compound  space group  case  method  remark  result  expt.
Er2MgSe4  Fd-3m  (310) surface plane  the study of adsorption in HSE06 (starting from r2SCAN+rVV10's structures)  at this coverage  HSE06-calculated hydrogen adsorption energy ΔE_H 1.32 eV  -
Pd3Pb  Pm-3m  (221) surface plane  DFT-r2SCAN  -  surface energy per unit area 1.24 J m⁻²  -
PrFe2Ge2  I4/mmm  -  DFT-r2SCAN  4f moments left out  total magnetic moment per atom 1.08 Bohr magnetons per atom  saturation moment per atom 0.6 μB (in a saturating field, along c, 2 K, SQUID magnetisation at 55 kOe)
CaSb2H2F14  P21/c  -  DFT-r2SCAN  -  volumetric mass density 3.41 g/cm^3; energy relative to competing phases -9 meV atom⁻¹; atomization energy per atom 3.89 eV/atom  -